Computed values

When Sr3RuO5 [Immm] is calculated with PBEsol, the density ρ is 5.721 g/cc, the mean distance to the closest neighbouring atom is 2.177 Å, the unit-cell edge length a is 3.717 Å, the cell parameter along the b axis is 5.863 Å, the lattice parameter c is 11.83 Å and the mean Sr–neighbor distance (7 nearest neighbors) is 2.619 Å. When WNiIrCo [Ama2] is calculated with PBEsol, the density ρ is 16.41 g/cc, the mean distance to the closest neighbouring atom is 2.541 Å, the unit-cell edge length a is 4.211 Å, the cell parameter along the b axis is 9.053 Å, the lattice parameter c is 5.241 Å and the mean Ir–neighbor distance (12 nearest neighbors) is 2.615 Å. When LiAg$_5$Sc$_2$Bi$_4$ [C2/m] is calculated with PBEsol, the density ρ is 9.342 g/cc, the mean distance to the closest neighbouring atom is 2.852 Å, the unit-cell edge length a is 16.34 Å, the cell parameter along the b axis is 4.586 Å, the lattice parameter c is 7.985 Å and the lattice parameter β (conventional cell) is 119.0 degrees. When ordered PtTeSe$_{2.5}$S$_{1.5}$ [P1] is calculated with rVV10, the density ρ is 6.523 g/cc, the mean distance to the closest neighbouring atom is 2.567 Å, the unit-cell edge length a is 6.741 Å, the cell parameter along the b axis is 6.918 Å, the lattice parameter c is 7.631 Å and the mean Se–neighbor distance (2 nearest neighbors) is 2.682 Å. We ran r2SCAN on Sr$_3$PbSb$_2$O [I4mm] and found that its density ρ is 5.785 g/cc, its mean distance to the closest neighbouring atom is 2.755 Å, its unit-cell edge length a is 4.952 Å, its lattice parameter c is 17.08 Å, its average nearest-neighbor distance for strontium atoms is 2.499 Å and its average nearest-neighbor distance for lead atoms is 3.011 Å. When TaVCu [Cmmm] is calculated with r2SCAN, the density ρ is 11.37 g/cc, the mean distance to the closest neighbouring atom is 2.634 Å, the unit-cell edge length a is 4.035 Å, the cell parameter along the b axis is 12.62 Å, the lattice parameter c is 3.388 Å and the mean V–neighbor distance (14 nearest neighbors) is 2.851 Å. We ran r2SCAN on Be$_4$Si$_4$SbNAs$_6$ [P1] and found that its density ρ is 4.223 g/cc, its mean distance to the closest neighbouring atom is 2.124 Å, its unit-cell edge length a is 6.366 Å, its cell parameter along the b axis is 6.395 Å, its lattice parameter c is 7.476 Å and its mean N–neighbor distance (4 nearest neighbors) is 1.879 Å. When Sr$_3$In$_3$SnGe$_2$H$_3$ [R3] is calculated with r2SCAN, the density ρ is 5.283 g/cc, the mean distance to the closest neighbouring atom is 2.292 Å, the unit-cell edge length a is 7.813 Å, the lattice parameter c is 15.60 Å, the mean Ge–neighbor distance (3 nearest neighbors) is 2.660 Å and the mean Sn–neighbor distance (3 nearest neighbors) is 2.809 Å. We ran r2SCAN on Mo$_{12}$RhPb$_3$ [Fm$\bar{3}$] and found that its density ρ is 11.64 g/cc, its mean distance to the closest neighbouring atom is 2.609 Å, its unit-cell edge length a is 10.23 Å, its mean Rh–neighbor distance (12 nearest neighbors) is 2.770 Å and its mean Pb–neighbor distance (12 nearest neighbors) is 2.890 Å. When TaW$_2$Sn [Ama2] is calculated with r2SCAN, the density ρ is 16.06 g/cc, the mean distance to the closest neighbouring atom is 2.655 Å, the unit-cell edge length a is 5.168 Å, the cell parameter along the b axis is 7.311 Å, the lattice parameter c is 7.304 Å and the mean W–neighbor distance (14 nearest neighbors) is 3.002 Å. Experiment gives URhSn (P-62m) a = 7.358, c = 3.983 Å (85 K, neutron powder diffraction). When URhSn [P$\bar{6}$2m] is calculated with PBEsol, the density ρ is 12.59 g/cc, the mean distance to the closest neighbouring atom is 2.803 Å, the unit-cell edge length a is 7.213 Å, the lattice parameter c is 4.037 Å and the mean Rh–neighbor distance (9 nearest neighbors) is 2.864 Å. When Hf$_4$Zr$_2$GaSb$_2$ [Amm2] is calculated with r2SCAN, the density ρ is 10.44 g/cc, the mean distance to the closest neighbouring atom is 2.842 Å, the unit-cell edge length a is 3.908 Å, the cell parameter along the b axis is 13.04 Å, the lattice parameter c is 7.549 Å and the mean Hf–neighbor distance (11 nearest neighbors) is 3.108 Å. We ran r2SCAN on Pd$_3$PtSn$_8$ [Pm$\bar{3}$m] and found that its density ρ is 8.868 g/cc, its mean distance to the closest neighbouring atom is 2.812 Å, its unit-cell edge length a is 6.496 Å, its mean Pt–neighbor distance (8 nearest neighbors) is 2.815 Å and its mean Pd–neighbor distance (8 nearest neighbors) is 2.812 Å. We ran r2SCAN on Ca$_6$Sc$_2$Cu$_5$Au$_3$ [I4mm] and found that its density ρ is 5.999 g/cc, its mean distance to the closest neighbouring atom is 2.968 Å, its unit-cell edge length a is 4.925 Å, its lattice parameter c is 28.28 Å, its mean Au–neighbor distance (8 nearest neighbors) is 3.002 Å and its mean Cu–neighbor distance (8 nearest neighbors) is 3.022 Å. We ran PBEsol on ordered Al$_{0.625}$Ga$_{0.375}$P$_{0.5}$As$_{0.5}$ [P1] and found that its density ρ is 4.610 g/cc, its mean distance to the closest neighbouring atom is 2.542 Å, its unit-cell edge length a is 6.964 Å, its cell parameter along the b axis is 7.018 Å, its lattice parameter c is 7.275 Å and its mean Al–neighbor distance (6 nearest neighbors) is 2.582 Å. When ordered Hf$_{0.25}$Zr$_{0.5}$Ti$_{0.25}$SiO$_4$ [P$\bar{4}$m2] is calculated with HSE06, the density ρ is 5.104 g/cc, the mean distance to the closest neighbouring atom is 1.699 Å, the unit-cell edge length a is 6.528 Å, the lattice parameter c is 5.932 Å, the mean Ti–neighbor distance (8 nearest neighbors) is 2.131 Å and the mean Hf–neighbor distance (8 nearest neighbors) is 2.168 Å.